Compound, Symmetry, Case, measured, Method, Remark, Result
TaMoN2, No. 44, -, -, MACE-MPA-0 (machine-learned potential), -, incompressibility 394 GPa
La2HfN2S2, No. 187, -, -, PET-MAD-S 1.6 (machine-learned potential), -, ΔH_f -1.70 eV per atom
HfZrO4, Pc, -, -, PET-OMat-S (machine-learned potential), -, mean atomic volume 11.8 Å^3/atom
CoSnN2, No. 156, -, -, BLYP, -, density of states within about 0.2 eV of the Fermi energy 0.477 states/eV per atom; ⟨v_F⟩ 3.129 10⁵ m/s; spin polarisation near the Fermi level -20.05 %; maximum site-projected spin moment 1.751 Bohr magnetons
pyrite-type nickel diarsenide, -, -, "NiAs2 (β, rammelsbergite, marcasite type, Pnnm): band gap = 0.05 eV (ceramic, thermal gap, approximate, from data at 400-500 K, resistivity vs temperature)", GGA-PBE, -, calculated band gap 0.00 eV
InMn2AlSn2, P4mm, no spin, -, GGA-PBE, -, mean atomic volume 18.7 Å^3/atom
SnPbS2, No. 123, +4.5% shear strain between [110] and [001], -, r2SCAN meta-GGA, -, lowest ω_opt(Γ) (< 0 if imaginary) -134.2 cm⁻¹
Au3Ga3Bi2, No. 25, on the lattice of Au3Ga3Sb2, -, GGA-PBE, -, density of states within about 0.2 eV of the Fermi energy 0.400 states/eV per atom
Sc2LuAlO6, No. 187, +3% uniaxial strain along [0001], -, GGA-PBE, -, calculated minimum direct energy gap 3.581 eV
MnFeIr2O6, No. 12, -, -, PBE+U, -, magnetic moment 0.04 μ_B/atom
Ba3B2As4, No. 19, at 6 GPa, -, r2SCAN meta-GGA, -, electron effective mass m* 0.50 m_0
CuAlCr4S8, No. 216, -1.5% biaxial strain in the (001) plane, "unstrained CuAlCr4S8 (F-43m): ordered moment = 2.2 μB (for Cr, 2 K, powder neutron diffraction)", GGA-PBE, -, maximum site-projected spin moment 2.644 Bohr magnetons; E_strain 3.666 meV atom⁻¹; mean in-plane stress σ_∥ (positive = tensile) -2.248 GPa
MnTe, I-4m2, at 6 GPa, MnTe (P63/mmc) at ambient pressure: volume = 26.62 Å³/atom (diffraction), GGA-PBEsol, -, mean atomic volume 26.0 Å^3/atom
zinc telluride, -, +0.8% biaxial strain in the (001) plane, unstrained ZnTe (F-43m): highest zone-centre phonon = 176.8 cm⁻¹ (inelastic neutron scattering at room temperature), GGA-PBEsol, without LO-TO splitting, highest-frequency Γ mode without LO–TO splitting 180 cm⁻¹
TeMoO6, No. 123, -, -, MACE-MPA-0 (machine-learned potential), -, mean atomic volume 14.1 Å^3/atom
aluminum antimonide, -, -1.6% uniaxial strain along [110], unstrained AlSb (F-43m): highest zone-centre phonon = 319 cm⁻¹ (infrared reststrahlen reflectivity), GGA-PBE, without LO-TO splitting, highest-frequency Γ mode without LO–TO splitting 309 cm⁻¹